Simulation summary

compound	symmetry	case	theory	remark	result	experiment
calcite-type FeBO$_{3}$	-	neutral O self-interstitial (O$_\text{i}$), simulation box of 40 atoms	HSE06	-	calculated largest spacing between adjacent energy levels near the Fermi level 3.389 eV; calculated highest occupied to lowest unoccupied eigenvalue gap 3.389 eV; total magnetization of the cell 0.000 μ_B; highest spin moment of any atom 4.241 μ_B	-
WNa$_{6}$P$_{4}$	P6$_{3}$mc	As incorporated on the P sublattice (AsP) (7-fold site), 1 out of 16	HSE06	-	calculated largest spacing between adjacent energy levels near the Fermi level 1.849 eV; calculated highest occupied to lowest unoccupied eigenvalue gap 1.849 eV	-
Al$_{2}$MgO$_{4}$	I4$_{1}$/amd	-	HSEsol	-	calculated largest spacing between adjacent energy levels near the Fermi level 7.099 eV; calculated highest occupied to lowest unoccupied eigenvalue gap 7.099 eV	-
Cu$_{2}$Mg$_{2}$Ca$_{3}$P$_{4}$	P-3m1	neutral vacant Cu site (VCu), simulation box of 33 atoms	TASK	-	calculated largest spacing between adjacent energy levels near the Fermi level 1.004 eV; calculated highest occupied to lowest unoccupied eigenvalue gap 0.000 eV	-
TaYN$_{2}$O	Pmc2$_{1}$	Lu incorporated on the Y sublattice (LuY) (next to 6 N and 2 O), 1 out of 8	DD-RSH-CAM+SOC	-	calculated largest spacing between adjacent energy levels near the Fermi level 2.665 eV; calculated highest occupied to lowest unoccupied eigenvalue gap 2.665 eV	undoped TaYN2O (alloy, Pnma): band gap = 2.1 eV (diffuse reflectance)
Ge4SSeTe2	R3m	neutral Te vacancy (site 1 of 2), 32-atom cell	HISS	-	calculated largest spacing between adjacent energy levels near the Fermi level 0.716 eV; calculated highest occupied to lowest unoccupied eigenvalue gap 0.716 eV	-
ZnCdGeO$_{4}$	Cmcm	Cu incorporated on the Cd sublattice (CuCd), 1 out of 4	TASK	doubtful	calculated largest spacing between adjacent energy levels near the Fermi level 1.250 eV	-
fergusonite NbYO$_{4}$	-	Lu incorporated on the Nb sublattice (LuNb), 1 out of 4	HSE06	-	calculated largest spacing between adjacent energy levels near the Fermi level 3.060 eV; calculated highest occupied to lowest unoccupied eigenvalue gap 1.858 eV; total magnetization of the cell 2 μ_B; highest spin moment of any atom 0.655 μ_B	undoped NbYO4 (monoclinic fergusonite, C2/c): band gap = 4.55 eV (powder, UV-vis diffuse reflectance)
TlHCl$_{2}$	P2$_{1}$/m	Pb incorporated on the Tl sublattice (PbTl), 1 out of 8	HSE06	-	calculated largest spacing between adjacent energy levels near the Fermi level 2.968 eV; calculated highest occupied to lowest unoccupied eigenvalue gap 0.000 eV	-
FeSeS	P2$_{1}$/c	neutral S self-interstitial (S$_\text{i}$), simulation box of 24 atoms	mTASK	-	calculated largest spacing between adjacent energy levels near the Fermi level 0.847 eV; calculated highest occupied to lowest unoccupied eigenvalue gap 0.847 eV	-
IrLa$_{6}$O$_{12}$	R-3	neutral vacant O site (VO) (next to 4 La), simulation box of 38 atoms	HSE06	doubtful	calculated largest spacing between adjacent energy levels near the Fermi level 1.744 eV	-
AgLuCs$_{2}$Cl$_{6}$	Fm-3m	neutral vacant Cs site (VCs), simulation box of 40 atoms	MS0	-	calculated largest spacing between adjacent energy levels near the Fermi level 4.152 eV; calculated highest occupied to lowest unoccupied eigenvalue gap 0.000 eV	-
HfS$_{3}$	P2$_{1}$/m	Ir incorporated on the Hf sublattice (IrHf), doped with 25% iridium	rVV10	-	calculated largest spacing between adjacent energy levels near the Fermi level 0.611 eV; calculated highest occupied to lowest unoccupied eigenvalue gap 0.152 eV	undoped HfS3 (monoclinic P2_1/m, P21/m): band gap = 2.45 eV (single crystal, UV-VIS absorption)
SrCaMnO4	I4mm	-	optB88-vdW	-	calculated largest spacing between adjacent energy levels near the Fermi level 0.651 eV; calculated highest occupied to lowest unoccupied eigenvalue gap 0.651 eV	-
ilmenite-type ZnTiO3	R-3	-	TPSSh	-	calculated largest spacing between adjacent energy levels near the Fermi level 4.130 eV; calculated highest occupied to lowest unoccupied eigenvalue gap 4.130 eV	band gap = 3.1 eV
NiBa$_{3}$O$_{4}$	R-3c	Ge incorporated on the Ni sublattice (GeNi), 1 out of 4	PBEsol	doubtful: the result may have an error that comes from the set-up or the analysis	calculated largest spacing between adjacent energy levels near the Fermi level 1.015 eV	-
PtSrH$_{4}$	Immm	neutral Cu in an interstitial position (Cu$_\text{i}$), simulation box of 36 atoms	HSE06	-	calculated largest spacing between adjacent energy levels near the Fermi level 1.730 eV; calculated highest occupied to lowest unoccupied eigenvalue gap 0.000 eV	-
Cd4ZnTe5	I-4	neutral Te vacancy (next to 4 Cd), 30-atom cell	HSE06	-	calculated largest spacing between adjacent energy levels near the Fermi level 1.896 eV; calculated highest occupied to lowest unoccupied eigenvalue gap 1.896 eV	Cd0.8Zn0.2Te (alloy, F-43m): optical gap = 1.57 eV (300 K, transmission cut-on energy, optical transmission)
ordered In$_{0.75}$Ga$_{0.25}$Se	P-1	-	r2SCAN0	-	calculated largest spacing between adjacent energy levels near the Fermi level 1.639 eV; calculated highest occupied to lowest unoccupied eigenvalue gap 1.639 eV	-
Zn$_{5}$CdO$_{6}$	P31m	neutral Cd antisite on the Zn site (CdZn) (site 1 of 2), simulation box of 36 atoms	PBEsol	-	calculated largest spacing between adjacent energy levels near the Fermi level 0.316 eV; calculated highest occupied to lowest unoccupied eigenvalue gap 0.316 eV	-
CsB3H3	Fm-3m	Si substituting for B, 1 in 24	HSE06	-	calculated largest spacing between adjacent energy levels near the Fermi level 4.266 eV; total magnetization of the cell 1 μ_B; highest spin moment of any atom 0.083 μ_B	-
FeSi-type RuGe	-	Cd incorporated on the Ru sublattice (CdRu), 1 out of 16	HSE06	-	calculated largest spacing between adjacent energy levels near the Fermi level 0.443 eV; calculated highest occupied to lowest unoccupied eigenvalue gap 0.443 eV	undoped RuGe (B20 cubic, P213): band gap = 0.15 eV (ceramic, electrical resistivity)
CsH$_{6}$AsC$_{2}$Se$_{2}$	C2/c	neutral vacant Cs site (VCs), simulation box of 48 atoms	DD-RSH-CAM	doubtful: the k-mesh, or the interpolation on it, may be too coarse	calculated largest spacing between adjacent energy levels near the Fermi level 3.250 eV; calculated highest occupied to lowest unoccupied eigenvalue gap 0.584 eV; highest spin moment of any atom 0.276 μ_B	-
ZrCaF$_{6}$	Cmme	Na incorporated on the Ca sublattice (NaCa), 1 out of 4	r2SCAN+rVV10	-	calculated largest spacing between adjacent energy levels near the Fermi level 6.904 eV; calculated highest occupied to lowest unoccupied eigenvalue gap 0.000 eV	-